r²SCAN run on SrScHO2 (space group P4/mmm) finished: crystallographic density Dx = 4.23 g/cm3
r²SCAN run on Ba2Ge (space group Pnma) finished: E_form = -0.64 eV per atom
r2SCAN+rVV10 run on BiTeI (space group P3m1) finished: volume = 38.4 Å3/atom
HSE06 run on KNa2As (space group Fm-3m) finished: calculated Eg^dir = 1.25 eV
r²SCAN run on TaFeSb (space group P63mc) finished: crystallographic density Dx = 10.88 g/cm3, ΔE vs. competing phases = 428 meV/atom, atomisation energy per atom = 4.82 eV per atom, DOS(EF) = 0.27 per eV per atom
r2SCAN+rVV10 run on K4Li3Be3(BF4)F12 (space group P-43n) finished: E_form = -3.31 eV per atom
r²SCAN run on defect chalcopyrite HgGa2S4 (space group I-4) (remark: without LO-TO splitting) finished: ω_max(Γ) = 363 cm^-1
r²SCAN run on LiMnP (space group P4/nmm) finished: CBM effective mass = 0.84 m_0
r²SCAN run on RhB (space group P63/mmc) finished: E_form = -0.43 eV per atom
r2SCAN with spin-orbit coupling run on In2AsSeBr (space group Pmn21) finished: αR (CBM, r2SCAN) = 0.20 eV Å, uniaxial spin fraction at the CB edge (r2SCAN) = 99 %, r²SCAN-calculated overall uniaxial share of spin polarisation at the conduction band edge = 99 %, valley splitting energy at the top of the valence band with the r2SCAN meta-GGA = 0.000 meV
r2SCAN+rVV10 run on Rb2TeI2Cl4 (space group P-1) finished: volume = 34.4 Å3/atom
r²SCAN run on CaZnAl (space group Pnma) finished: net spin moment = 0.00 μB per atom
a learned potential (on structures that it relaxed and DFT didn't) run on LiTlO2 (space group I41/amd), ion: Li, by: vacancy, directions: 1 finished: MLIP migration energy for vacancy-mediated Li diffusion along the most favorable pathway = 0.35 eV
HSE06 run on AgBiCdSe3 (space group P3m1) finished: calculated Eg^dir = 0.93 eV
r2SCAN+rVV10 run on Tl2CdInTe5 (space group Imm2) finished: net spin moment = 0.00 μB per atom
r2SCAN+rVV10 run on BaSbH (space group Imm2) finished: volume = 29.6 Å3/atom
r²SCAN run on SbP (space group Fm-3m) finished: net spin moment = 0.00 μB per atom
r2SCAN+rVV10 run on SnGeS3 (space group Cc) finished: volume = 26.1 Å3/atom; vs measured: SnGeS3 (P21/c): volume 24.47 Å³/atom (diffraction)
r2SCAN+rVV10 run on Rb2InAlF6 (space group P-1) finished: crystallographic density Dx = 4.23 g/cm3, ΔE vs. competing phases = 58 meV/atom, atomisation energy per atom = 4.51 eV per atom
DD-r2SCANH run on MgSc2O4 (space group Fd-3m) finished: calculated band gap Eg = 7.06 eV
HSE06 run on Li2TiH6 (space group P-62m) finished: calculated Eg^dir = 3.87 eV
r2SCAN, of the electrons alone, at long wavelengths run on NaSrN (space group P4/nmm) finished: real part of the refractive index = 2.513, birefringence = 0.085
LDA run on LiBiSb (space group F-43m) finished: calculated band gap Eg = 0.00 eV
r²SCAN run on AgTaS2 (space group R3m) finished: net spin moment = 0.00 μB per atom
HSE06 run on β-Si3N4 finished: calculated Eg^dir = 6.01 eV; vs measured: Si3N4 (cubic spinel, Fd-3m): band gap 4.8 eV (powder, soft X-ray absorption and emission spectroscopy)
HSE06, of the electrons alone, at long wavelengths run on Cs2LiBiF6 (space group Fm-3m) finished: birefringence = 0.000, real part of the refractive index = 1.561
r2SCAN+rVV10 run on LaPtSn (space group F-43m) finished: volume = 26.6 Å3/atom; vs measured: LaPtSn (Pnma): volume 23.63 Å³/atom (diffraction)
r2SCAN, averaged at 300 K run on CuAlGeSiAs4 (space group I-4) finished: average effective mass of holes = 0.34 m_0
r²SCAN run on La2HgS2Br4 (space group C2/m) finished: crystallographic density Dx = 5.26 g/cm3, ΔE vs. competing phases = 6 meV/atom, atomisation energy per atom = 4.06 eV per atom
r²SCAN run on AlBr2O4(ClO2) (space group C2) finished: E_form = -0.50 eV per atom
LDA run on Sc2(SCN)4S (space group C2/m) finished: E_form = -0.41 eV per atom
r2SCAN+rVV10 run on RbMgF3 (space group P63/mmc) finished: E_form = -3.50 eV per atom